Calculated properties

MACE-MPA-0 (machine-learned potential) predicts that Ba4SbO6 [R-3c, #167] has an elastic constant C44 of 24.75 GPa, a Poisson's ratio (Hill average) of 0.295, a longitudinal speed of sound in a polycrystal of 4.191 km/s, a transverse speed of sound in a polycrystal of 2.261 km/s and an elastic Debye temperature of 280.0 K.

PBEsol gives wurtzite indium mononitride an elastic constant C44 of 47.80 GPa, a Poisson's ratio (Hill average) of 0.324, a Vickers hardness (empirical estimate) of 8.146 GPa, a longitudinal speed of sound in a polycrystal of 5.476 km/s, a transverse speed of sound in a polycrystal of 2.796 km/s and an elastic Debye temperature of 374.1 K. In experiments on it, the Vickers hardness is 11.2 GPa and the Debye temperature is 660 K (wurtzite, calorimetric, calorimetry). In experiments on InN (P63mc), the C44 is 55 GPa (film, grazing-incidence inelastic x-ray scattering).

MACE-MPA-0 (machine-learned potential) predicts that MoRu8 [I4/mmm, #139] has an elastic constant C44 of 236.1 GPa, a Poisson's ratio (Hill average) of 0.255, a longitudinal speed of sound in a polycrystal of 6.949 km/s, a transverse speed of sound in a polycrystal of 3.985 km/s and an elastic Debye temperature of 544.0 K.

SevenNet-0 (machine-learned potential) predicts that IrPt12Ga3 [P4/mmm, #123] has an elastic constant C44 of 41.95 GPa, a Poisson's ratio (Hill average) of 0.427, a longitudinal speed of sound in a polycrystal of 3.862 km/s, a transverse speed of sound in a polycrystal of 1.379 km/s and an elastic Debye temperature of 187.6 K.

r²SCAN predicts that CdY [Pm-3m, #221] has an elastic constant C44 of 48.22 GPa, a Poisson's ratio (Hill average) of 0.279, a longitudinal speed of sound in a polycrystal of 4.043 km/s, a transverse speed of sound in a polycrystal of 2.238 km/s and an elastic Debye temperature of 250.6 K.

PET-OMat-S (machine-learned potential) gives CsNa2AsSe4 [I-42m, #121] (keeping the CsNa2SbSe4 lattice) an elastic constant C44 of 5.42 GPa, a Poisson's ratio (Hill average) of 0.289, a longitudinal speed of sound in a polycrystal of 2.523 km/s, a transverse speed of sound in a polycrystal of 1.373 km/s and an elastic Debye temperature of 139.1 K.

MACE-MPA-0 (machine-learned potential) gives Ba2PtHgN [P4/mmm] an elastic constant C44 of 15.74 GPa, a Poisson's ratio (Hill average) of 0.308, a longitudinal speed of sound in a polycrystal of 2.944 km/s, a transverse speed of sound in a polycrystal of 1.551 km/s and an elastic Debye temperature of 170.8 K.

SevenNet-l3i5 (machine-learned potential) gives Y2MnIr4As3 [P-4m2, #115] (remark: not the ground state; doubtful: it relaxed to a cell whose proportions differ from the given one's by over 8%) an elastic constant C44 of 37.31 GPa, a Poisson's ratio (Hill average) of 0.375, a longitudinal speed of sound in a polycrystal of 4.174 km/s, a transverse speed of sound in a polycrystal of 1.866 km/s and an elastic Debye temperature of 239.6 K.

PET-OMat-S (machine-learned potential) gives TaCr2CN2 [P3m1, #156] an elastic constant C44 of 175.7 GPa, a Poisson's ratio (Hill average) of 0.236, a longitudinal speed of sound in a polycrystal of 7.757 km/s, a transverse speed of sound in a polycrystal of 4.559 km/s and an elastic Debye temperature of 718.8 K.

PET-OMat-S (machine-learned potential) predicts that K2PbMnV2O8 [P-3m1, #164] has an elastic constant C44 of 19.40 GPa, a Poisson's ratio (Hill average) of 0.317, a longitudinal speed of sound in a polycrystal of 4.722 km/s, a transverse speed of sound in a polycrystal of 2.444 km/s and an elastic Debye temperature of 329.3 K.

SevenNet-l3i5 (machine-learned potential) predicts that CoNiPt2 [P-6m2, #187] has an elastic constant C44 of 63.13 GPa, a Poisson's ratio (Hill average) of 0.358, a longitudinal speed of sound in a polycrystal of 4.395 km/s, a transverse speed of sound in a polycrystal of 2.068 km/s and an elastic Debye temperature of 290.6 K.

MACE-MPA-0 (machine-learned potential) gives PbTe3 [P4/nmm, #129] an elastic constant C44 of 5.23 GPa, a Poisson's ratio (Hill average) of 0.360, a longitudinal speed of sound in a polycrystal of 2.728 km/s, a transverse speed of sound in a polycrystal of 1.275 km/s and an elastic Debye temperature of 132.0 K.

PET-OMat-S (machine-learned potential) predicts that HfTiMoCo [P4mm, #99] has an elastic constant C44 of 41.87 GPa, a Poisson's ratio (Hill average) of 0.358, a longitudinal speed of sound in a polycrystal of 4.795 km/s, a transverse speed of sound in a polycrystal of 2.256 km/s and an elastic Debye temperature of 301.5 K.

PET-OMat-S (machine-learned potential) gives Zr3Pt2NiSi3 [P3m1, #156] an elastic constant C44 of 71.47 GPa, a Poisson's ratio (Hill average) of 0.300, a longitudinal speed of sound in a polycrystal of 5.548 km/s, a transverse speed of sound in a polycrystal of 2.965 km/s and an elastic Debye temperature of 374.6 K.

CHGNet 0.3.0 (machine-learned potential) predicts that Ba3FeTa2O9 [P-3m1, #164] has an elastic constant C44 of 17.46 GPa, a Poisson's ratio (Hill average) of 0.420, a longitudinal speed of sound in a polycrystal of 4.591 km/s, a transverse speed of sound in a polycrystal of 1.702 km/s and an elastic Debye temperature of 236.8 K.

EAM (force field) predicts that MoPt3 [R-3m, #166] has an elastic constant C44 of 37.91 GPa, a Poisson's ratio (Hill average) of 0.409, a longitudinal speed of sound in a polycrystal of 3.969 km/s, a transverse speed of sound in a polycrystal of 1.557 km/s and an elastic Debye temperature of 212.2 K.

PET-OMat-S (machine-learned potential) gives NbMoN2 [P-6m2] an elastic constant C44 of 166.9 GPa, a Poisson's ratio (Hill average) of 0.270, a longitudinal speed of sound in a polycrystal of 8.169 km/s, a transverse speed of sound in a polycrystal of 4.582 km/s and an elastic Debye temperature of 690.6 K.

PET-OMat-S+D3(BJ) (machine-learned potential) predicts that Al2MoO6 [P-31m, #162] has an elastic constant C44 of 207.6 GPa, a Poisson's ratio (Hill average) of 0.217, a longitudinal speed of sound in a polycrystal of 9.713 km/s, a transverse speed of sound in a polycrystal of 5.838 km/s and an elastic Debye temperature of 911.1 K.

MACE-MPA-0 (machine-learned potential) predicts that LaTiZr6 [P-6m2, #187] has an elastic constant C44 of 23.13 GPa, a Poisson's ratio (Hill average) of 0.376, a longitudinal speed of sound in a polycrystal of 3.940 km/s, a transverse speed of sound in a polycrystal of 1.758 km/s and an elastic Debye temperature of 205.8 K.

PET-OMat-S+D3(BJ) (machine-learned potential) gives In3Se2S [P3m1, #156] (at 3 GPa) an elastic constant C44 of 22.16 GPa and a Poisson's ratio (Hill average) of 0.297.

PET-MAD-S 1.6 (machine-learned potential) predicts that Ti2WC2 [P4/mbm, #127] has an elastic constant C44 of 153.2 GPa, a Poisson's ratio (Hill average) of 0.224, a longitudinal speed of sound in a polycrystal of 6.835 km/s, a transverse speed of sound in a polycrystal of 4.075 km/s and an elastic Debye temperature of 611.7 K.

MACE-MPA-0 (machine-learned potential) predicts that In3NiAl3Ge2 [P-62m] has an elastic constant C44 of 15.16 GPa, a Poisson's ratio (Hill average) of 0.433, a longitudinal speed of sound in a polycrystal of 3.489 km/s, a transverse speed of sound in a polycrystal of 1.201 km/s and an elastic Debye temperature of 151.3 K.

PET-OMat-S (machine-learned potential) predicts that Ti4RuAl5 [P4/mmm, #123] has an elastic constant C44 of 104.9 GPa, a Poisson's ratio (Hill average) of 0.253, a longitudinal speed of sound in a polycrystal of 6.816 km/s, a transverse speed of sound in a polycrystal of 3.919 km/s and an elastic Debye temperature of 515.8 K.

LDA gives Mg2NiCu [Fm-3m, #225] an elastic constant C44 of 75.10 GPa and a Poisson's ratio (Hill average) of 0.300.